First-principles data

Compound, Space group, System, experiment, Functional, Remark, Result
MgCdSn2O6, R3, "Cu substituting for Mg, 1 in 4", -, PBEsol, -, total magnetic moment per cell 1 μ_B; largest atomic spin magnetic moment 0.588 μ_B
As3Ga2In, Imm2, "(100) surface plane, t_film = 10.2 Å", -, PBE, -, VBM depth below vacuum 4.89 eV
cupric oxide (CuO), P42/mmc, "nitrogen substitutional on oxygen, substitution level 1/16", -, MACE-MPA-0 (machine-learned potential), -, ΔE_sub 2.87 eV
PdPtSi, I-4m2, "neutral platinum vacancy, 24-atom simulation cell", -, r2SCAN, -, D(E) averaged from about 0.4 eV below to about 0.4 eV above EF 0.390 states/eV per atom
Ge6SSe6Sn2Te, Cm, -, -, rVV10, -, E_f -0.30 eV per atom
AsNb3, Pm-3n, -, -, PET-OMAD-S (machine-learned potential), -, E_f -0.38 eV per atom
GaInSe3, -, "lead substitutional on indium in a sheet, Pb doping level: 25%", -, PBE, -, D(E) averaged from about 0.4 eV below to about 0.4 eV above EF 0.135 states/eV per atom
CdSe2Zn, P3m1, "(11-20) surface plane, t_film = 6.2 Å", -, r2SCAN, -, nearest-neighbor distance averaged over all atoms 2.458 Å; slab thickness between the outermost nuclei 4.633 Å; minimum atomic pair distance r_min 2.375 Å
Ca2NiH4, Cmmm, "Pb substituting for Ca, 1 in 8", -, PBEsol, -, ΔE_sub 1.37 eV
HfNTi, Pmn21, "(010) surface plane, t_film = 10.4 Å", -, PBE, -, WF 3.71 eV
Cd2O4Zr, Fd-3m, "neutral zirconium vacancy, 28-atom simulation cell", -, SCAN, -, total magnetic moment per cell 4 μ_B; largest atomic spin magnetic moment 0.710 μ_B
BGa5P6, P3m1, "neutral gallium antisite on the phosphorus site (site 3 of 6), 36-atom simulation cell", -, r2SCAN, -, average outward breathing displacement of the defect's nearest neighbours 0.049 Å; largest displacement magnitude among host-lattice atoms 0.084 Å
alpha-silver(II) fluoride, Pbca, "nanosheet, 1 monolayer", -, r2SCAN+D3(BJ), -, nearest-neighbor distance averaged over all atoms 2.087 Å; thickness excluding van der Waals radii 1.821 Å; a-axis lattice constant 3.778 Å; cell parameter along the b axis 5.935 Å
CdMoO6Te, P-421m, "nanosheet, 2L", -, PBE, -, VBM depth below vacuum 7.96 eV
S4Ta2Zn, P-3m1, "nanosheet, 2L", -, LDA, doubtful, D(E) averaged from about 0.2 eV below to about 0.2 eV above EF 0.127 states/eV per atom
alpha-quartz SiO2, P3221, -, volume = 12.58 Å³/atom (diffraction), MACE-MPA-0+D3(BJ) (machine-learned potential), -, cell volume per atom 12.6 A^3/atom
CoPdGeSi, P21, "(001) surface, 4.7 Å film", -, PBE, -, WF 4.62 eV
zirconium triselenide (ZrSe3), P21/m, "nanosheet, 1 monolayer", -, PBE+D3(BJ), -, nearest-neighbor distance averaged over all atoms 2.558 Å; thickness excluding van der Waals radii 6.202 Å; a-axis lattice constant 3.724 Å; cell parameter along the b axis 5.376 Å
NbS2Se2Sn, P2/m, -, -, LDA, doubtful: it includes the strain energy of another functional's geometry, E_f -0.65 eV per atom
t-hafnium oxide, -, "(100) surface plane, t_film = 7.2 Å", -, LDA, doubtful: it includes the strain energy of another functional's geometry, E_surf 1.63 J/m2
hafnium titanate (HfTiO4), I-4m2, -, "HfTiO4 (orthorhombic, Pbcn): optical gap = 3.42 eV (nanostructure, nanocrystalline sputtered film, allowed indirect transition, optical transmission)", LDA, -, calculated electronic band gap 2.24 eV
S3SeZn4, P-43m, "gallium substitutional on zinc, substitution level 1/16", -, PBEsol, -, largest atomic spin magnetic moment 0.232 μ_B
hcp Y, P63/mmc, "(0001) surface, 13.9 Å film", Y (P63/mmc): work function = 3.07 eV (thermionic), WC, -, WF 3.31 eV
Cd2ZnS2Se, Imm2, "(010) surface, 18.2 Å film", -, SCAN, doubtful: it includes the strain energy of another functional's geometry, E_surf 0.48 J/m2
Ge6Ti2W, C222, -, -, PBEsol, -, D(E) averaged from about 0.2 eV below to about 0.2 eV above EF 0.310 states/eV per atom; Voigt–Reuss–Hill shear modulus 116.0 GPa; Hill Young's modulus EH 277.0 GPa
WMoS4, C2/m, "sheet, 2 layers", -, optB86b-vdW, -, electron affinity 4.29 eV
Al4GaP5, Imm2, "neutral gallium antisite on the phosphorus site (next to 4 Al), 30-atom simulation cell", -, PBEsol, "doubtful: the moment doesn't fit the electron count, so bands are partly filled on this k-mesh", calculated largest spacing between adjacent energy levels near the Fermi level 0.370 eV; calculated E_LUMO − E_HOMO 0.000 eV
cobalt monoboride (CoB), Pnma, -, -, BLYP, doubtful, D(E) averaged from about 0.2 eV below to about 0.2 eV above EF 0.206 states/eV per atom
InSbTe3, R3m, "sheet, 3 layers", -, PBE+D3(BJ), doubtful, D(E) averaged from about 0.2 eV below to about 0.2 eV above EF 0.149 states/eV per atom
Al4As4GaSb, R3m, "(11-20) surface plane, t_film = 6.1 Å", -, PBEsol, -, electron affinity 5.04 eV
Hf4C3N, Pm-3m, "neutral Hf vacancy (next to 4 C and 2 N), 32-atom cell, from the pure elements", -, r2SCAN, -, formation enthalpy 6.81 eV
GeSiTi, Fdd2, "(010) surface plane, t_film = 4.3 Å", -, r2SCAN, -, E_surf 1.61 J/m2